Computed values

| Compound | Symmetry | Case | experiment | Method | Result |
|---|---|---|---|---|---|
| wurtzite AlAs | - | using the GaAs cell parameters | unstrained AlAs (F-43m): shear modulus = 44 GPa, Young's modulus = 116 GPa | DFT-LDA | Voigt–Reuss–Hill shear modulus 41.61 GPa; E_Hill 105.6 GPa; elastic stiffness c11 137.7 GPa; elastic stiffness c12 52.06 GPa; elastic stiffness c13 37.18 GPa |
| LiRhAl2 | Fm-3m | - | - | PET-OMAD-S (machine-learned potential) | Voigt–Reuss–Hill shear modulus 55.68 GPa; E_Hill 144.0 GPa; elastic stiffness c11 147.9 GPa; elastic stiffness c12 100.3 GPa; elastic stiffness c44 97.15 GPa; Hill-averaged Poisson ratio 0.293 |
| Cd7S6Se | R3m, No. 160 | - | - | PET-OMAD-S (machine-learned potential) | Voigt–Reuss–Hill shear modulus 16.08 GPa; E_Hill 44.22 GPa; elastic stiffness c11 86.27 GPa; elastic stiffness c12 48.31 GPa; elastic stiffness c13 42.80 GPa; elastic stiffness c33 91.15 GPa |
| alpha-quartz SiO2 | - | - | shear modulus = 45.6 GPa (quartz, isotropic polycrystalline average), Young's modulus = 76 GPa (quartz, single crystal, whisker, tensile along whisker axis), C11 = 86.74 GPa (alpha quartz, single crystal), C12 = 7.1 GPa (α-quartz, 300 K, constant electric field, adiabatic), C13 = 11.9 GPa (experiment quoted from Kushibiki et al.) | DFT (PBEsol) | Voigt–Reuss–Hill shear modulus 39.30 GPa; E_Hill 83.28 GPa; elastic stiffness c11 75.28 GPa; elastic stiffness c12 4.64 GPa; elastic stiffness c13 8.19 GPa |
| TaZn3 | Pm-3m | - | - | PET-OMAD-S (machine-learned potential) | Voigt–Reuss–Hill shear modulus 74.30 GPa; E_Hill 186.6 GPa; elastic stiffness c11 202.6 GPa; elastic stiffness c12 89.74 GPa; elastic stiffness c44 89.30 GPa; Hill-averaged Poisson ratio 0.256 |
| rock salt SrO | - | - | shear modulus = 58.7 GPa (300 K, Hill average of single-crystal elastic constants), Young's modulus = 143 GPa (cubic, polycrystal, 293 K, isotropic average from single-crystal data), C11 = 173 GPa (NaCl type, single crystal, 298 K, adiabatic), C12 = 43.5 GPa (cubic, single crystal, 300 K), C44 = 56 GPa | DFT (PBEsol) | Voigt–Reuss–Hill shear modulus 59.99 GPa; E_Hill 148.5 GPa; elastic stiffness c11 185.5 GPa; elastic stiffness c12 48.95 GPa; elastic stiffness c44 55.02 GPa |
| GaAlTe3 | C2/m, No. 12 | - | - | PET-MAD-S 1.6 (machine-learned potential) | Voigt–Reuss–Hill shear modulus 21.59 GPa; E_Hill 56.26 GPa; Hill-averaged Poisson ratio 0.303; longitudinal sound velocity v_l (polycrystalline) 3.736 km/s; v_t (polycrystal) 1.986 km/s; elastic Debye temperature θ_D 214.8 K |
| AlW2 | Fmmm, No. 69 | - | - | MACE-MPA-0 (machine-learned potential) | Voigt–Reuss–Hill shear modulus 83.17 GPa; E_Hill 223.1 GPa; Hill-averaged Poisson ratio 0.342; longitudinal sound velocity v_l (polycrystalline) 4.943 km/s; v_t (polycrystal) 2.425 km/s; elastic Debye temperature θ_D 325.6 K |
| HfTi3VN5 | R3m, No. 160 | - | - | SevenNet-l3i5 (machine-learned potential) | Voigt–Reuss–Hill shear modulus 115.2 GPa; E_Hill 303.3 GPa; elastic stiffness c11 411.2 GPa; elastic stiffness c12 193.6 GPa; elastic stiffness c13 212.6 GPa; elastic stiffness c33 424.2 GPa |
| Mg3ZnGe2O8 | R-3m, No. 166 | - | - | rigid-ion Morse (force field) | Voigt–Reuss–Hill shear modulus 86.42 GPa; E_Hill 222.3 GPa; elastic stiffness c11 298.4 GPa; elastic stiffness c12 117.9 GPa; elastic stiffness c13 102.4 GPa; elastic stiffness c33 316.7 GPa |
| MgSnN2 | P3m1, No. 156 | using the MgGeN2 cell parameters | - | DFT-LDA | Voigt–Reuss–Hill shear modulus 42.02 GPa; E_Hill 119.0 GPa; elastic stiffness c11 331.3 GPa; elastic stiffness c12 215.3 GPa; elastic stiffness c13 178.4 GPa |
| double perovskite Cs2NaLaCl6 | - | - | - | DFT (PBEsol) | Voigt–Reuss–Hill shear modulus 9.65 GPa; E_Hill 24.88 GPa; elastic stiffness c11 41.36 GPa; elastic stiffness c12 8.77 GPa; elastic stiffness c44 6.70 GPa; Hill-averaged Poisson ratio 0.289 |
| SnPtS4 | P2/m, No. 10 | - | - | PET-MAD-S 1.6+D3(BJ) (machine-learned potential) | Voigt–Reuss–Hill shear modulus 29.12 GPa; E_Hill 72.12 GPa; Hill-averaged Poisson ratio 0.238 |
| Al4PAs3 | Pmm2 | - | - | GFN1-xTB (tight binding) | Voigt–Reuss–Hill shear modulus 30.50 GPa; E_Hill 79.69 GPa; Hill-averaged Poisson ratio 0.306; empirically estimated Vickers hardness 4.606 GPa; longitudinal sound velocity v_l (polycrystalline) 5.582 km/s; v_t (polycrystal) 2.951 km/s |
| rock-salt CaO | Fm-3m | - | shear modulus = 76.1 GPa (lime, polycrystal, 298 K, 98% dense, ultrasonic interferometry), Young's modulus = 181 GPa (polycrystal, 273 K), C11 = 223 GPa (NaCl type, single crystal, 298 K, adiabatic), C12 = 59 GPa (NaCl type, single crystal, 298 K), C44 = 80.6 GPa (298 K, quoted from Dragoo and Spain) | PET-OMAD-S (machine-learned potential) | Voigt–Reuss–Hill shear modulus 76.16 GPa; E_Hill 185.6 GPa; elastic stiffness c11 217.8 GPa; elastic stiffness c12 55.89 GPa; elastic stiffness c44 73.12 GPa |
| 4H-Ge | - | initialized in the P63/mmc phase | Ge (Fd-3m): shear modulus = 56.46 GPa, Young's modulus = 132 GPa | Tersoff (force field) | Voigt–Reuss–Hill shear modulus 58.07 GPa; E_Hill 138.8 GPa; elastic stiffness c11 156.6 GPa; elastic stiffness c12 39.41 GPa; elastic stiffness c13 31.24 GPa; elastic stiffness c33 164.9 GPa |